DFT results

PBE run on fcc copper finished: mean density of states in a window of roughly ±0.2 eV centred on EF = 0.304 states/eV per atom, mean Fermi velocity ⟨vF⟩ = 10.91 10⁵ m/s, shear modulus (VRH average) = 50.55 GPa, Young's modulus (Voigt–Reuss–Hill average) = 135.3 GPa, elastic tensor component C11 = 174.4 GPa, elastic tensor component C44 = 78.29 GPa [expt.: shear modulus = 45 GPa (291 K), Young's modulus = 123 GPa (fcc), C11 = 170.2 GPa (single crystal), C44 = 75.8 GPa (fcc, single crystal, listed beside 0 K calculations)]
LDA run on TaHf2S4Se2 (P-3m1) finished: mean density of states in a window of roughly ±0.2 eV centred on EF = 0.297 states/eV per atom
PBE+D3(BJ) run on InBNBi (Cm) finished: mean density of states in a window of roughly ±0.2 eV centred on EF = 0.337 states/eV per atom, mean Fermi velocity ⟨vF⟩ = 6.798 10⁵ m/s
LDA run on moncheite (platinum ditelluride) finished: mean density of states in a window of roughly ±0.2 eV centred on EF = 0.414 states/eV per atom, mean Fermi velocity ⟨vF⟩ = 6.083 10⁵ m/s
r²SCAN+rVV10 run on FeNi2O3 (P-3m1), +1.6% biaxial strain in the (10-10) plane (remark: not the ground state) finished: mean density of states in a window of roughly ±0.2 eV centred on EF = 0.436 states/eV per atom, spin polarization ratio near the Fermi energy = -100 %, largest on-site spin moment = 3.737 μB
LDA (VWN) run on nickel monoboride (Pnma) finished: mean density of states in a window of roughly ±0.2 eV centred on EF = 0.396 states/eV per atom
PBE+D3(BJ) run on niobium(IV) selenide (P63/mmc) finished: mean density of states in a window of roughly ±0.2 eV centred on EF = 0.862 states/eV per atom
PBE run on HfRuMoN3 (I4mm) finished: mean density of states in a window of roughly ±0.2 eV centred on EF = 0.726 states/eV per atom
PBE run on Zn3SSe2 (P-3m1) finished: mean density of states in a window of roughly ±0.2 eV centred on EF = 0.223 states/eV per atom
RPBE run on Os2AuZn4Ga (R-3m) finished: mean density of states in a window of roughly ±0.2 eV centred on EF = 0.378 states/eV per atom
PBE run on Ta2CSi (R-3m) finished: mean density of states in a window of roughly ±0.2 eV centred on EF = 0.661 states/eV per atom, mean Fermi velocity ⟨vF⟩ = 5.103 10⁵ m/s
LDA run on hexagonal nickel sulphide, -1% biaxial strain in the (0001) plane finished: mean density of states in a window of roughly ±0.2 eV centred on EF = 0.576 states/eV per atom, mean Fermi velocity ⟨vF⟩ = 3.713 10⁵ m/s, ΔE vs. the undeformed cell = 2.219 meV per atom
revPBE run on L10 NiFe (P4/mmm), +2% uniaxial strain along [001] finished: mean density of states in a window of roughly ±0.2 eV centred on EF = 0.650 states/eV per atom, mean Fermi velocity ⟨vF⟩ = 4.633 10⁵ m/s, spin polarization ratio near the Fermi energy = -49.66 %, largest on-site spin moment = 2.694 μB, ΔE vs. the undeformed cell = 2.790 meV per atom, tension-positive uniaxial stress = 4.138 GPa [expt.: unstrained NiFe (alloy, Fm-3m): ordered moment = 2.6 μB (for Fe, neutron diffuse scattering)]
PBEsol run on Fe2PtNi2 (Cm), -1.5% biaxial strain in the (001) plane finished: mean density of states in a window of roughly ±0.2 eV centred on EF = 0.906 states/eV per atom, spin polarization ratio near the Fermi energy = -51.85 %, largest on-site spin moment = 2.627 μB, ΔE vs. the undeformed cell = 5.553 meV per atom, average in-plane stress (σxx + σyy)/2 (tensile > 0) = -5.089 GPa
PBE run on potarite (PdHg) (P4/mmm), +4.5% biaxial strain in the (001) plane finished: mean density of states in a window of roughly ±0.2 eV centred on EF = 0.439 states/eV per atom, mean Fermi velocity ⟨vF⟩ = 7.506 10⁵ m/s, ΔE vs. the undeformed cell = 11.43 meV per atom, average in-plane stress (σxx + σyy)/2 (tensile > 0) = 0.997 GPa
WC run on ScAuSi (P-6m2), -1% biaxial strain in the (0001) plane (remark: doubtful: the average over energy may be far from the value at the Fermi level itself, and can even change the other way) finished: mean density of states in a window of roughly ±0.2 eV centred on EF = 0.365 states/eV per atom
PBE run on EuCo2Si2 (I4/mmm) (remark: doubtful) finished: mean density of states in a window of roughly ±0.2 eV centred on EF = 1.041 states/eV per atom, spin polarization ratio near the Fermi energy = 50.90 %
PBEsol run on SnGe (I-4m2) finished: mean density of states in a window of roughly ±0.2 eV centred on EF = 0.427 states/eV per atom, mean Fermi velocity ⟨vF⟩ = 12.42 10⁵ m/s
LDA run on CdZnW2O6 (R3) finished: mean density of states in a window of roughly ±0.2 eV centred on EF = 0.449 states/eV per atom
LAK run on PbLi6Sc (R-3m), on the lattice of NaLi6Sc finished: mean density of states in a window of roughly ±0.2 eV centred on EF = 0.747 states/eV per atom
LDA run on TiTaC2 (C2/m) finished: mean density of states in a window of roughly ±0.2 eV centred on EF = 0.297 states/eV per atom
PBE+rVV10L run on Ta3WC4 (R-3m), at 10 GPa finished: mean density of states in a window of roughly ±0.2 eV centred on EF = 0.327 states/eV per atom
r²SCAN run on zirconium monosilicide (P63/mmc), +1.6% biaxial strain in the (0001) plane, other dimensions held (remark: doubtful: the k-mesh, or the interpolation on it, may be too coarse) finished: mean density of states in a window of roughly ±0.2 eV centred on EF = 0.285 states/eV per atom, mean Fermi velocity ⟨vF⟩ = 5.089 10⁵ m/s
LDA run on C54 titanium disilicide (Fddd), at 9 GPa finished: mean density of states in a window of roughly ±0.2 eV centred on EF = 0.338 states/eV per atom
r²SCAN+rVV10 run on D023 zirconium trialuminide (I4/mmm) finished: mean density of states in a window of roughly ±0.2 eV centred on EF = 0.253 states/eV per atom
PBE run on PrRu2Si2 (I4/mmm) finished: mean density of states in a window of roughly ±0.2 eV centred on EF = 1.198 states/eV per atom, spin polarization ratio near the Fermi energy = 58.68 %, largest on-site spin moment = 1.939 μB [expt.: ordered moment = 2.76 μB (for Pr, 0 K, Mössbauer)]
PBEsol run on Fe2CoNi (I-4m2) finished: mean density of states in a window of roughly ±0.2 eV centred on EF = 0.886 states/eV per atom, mean Fermi velocity ⟨vF⟩ = 2.860 10⁵ m/s, spin polarization ratio near the Fermi energy = -45.19 %, largest on-site spin moment = 2.531 μB
PBEsol run on Re2Cr (P-3m1), +2.4% biaxial strain in the (10-10) plane, other dimensions held finished: mean density of states in a window of roughly ±0.2 eV centred on EF = 1.136 states/eV per atom, ΔE vs. the undeformed cell = 37.95 meV per atom, average in-plane stress (σxx + σyy)/2 (tensile > 0) = 17.23 GPa
PBE run on BC8 elemental tin finished: mean density of states in a window of roughly ±0.2 eV centred on EF = 0.257 states/eV per atom
PBEsol run on AuSn2Sb2 (C222), -1.5% uniaxial strain along [100] finished: mean density of states in a window of roughly ±0.2 eV centred on EF = 0.488 states/eV per atom, ΔE vs. the undeformed cell = 0.910 meV per atom, tension-positive uniaxial stress = -0.832 GPa
r²SCAN run on WAlB3 (Cm) finished: mean density of states in a window of roughly ±0.2 eV centred on EF = 0.085 states/eV per atom
PBE run on Ni2GeSi (Pmm2), +2% biaxial strain in the (001) plane finished: mean density of states in a window of roughly ±0.2 eV centred on EF = 0.313 states/eV per atom, mean Fermi velocity ⟨vF⟩ = 5.697 10⁵ m/s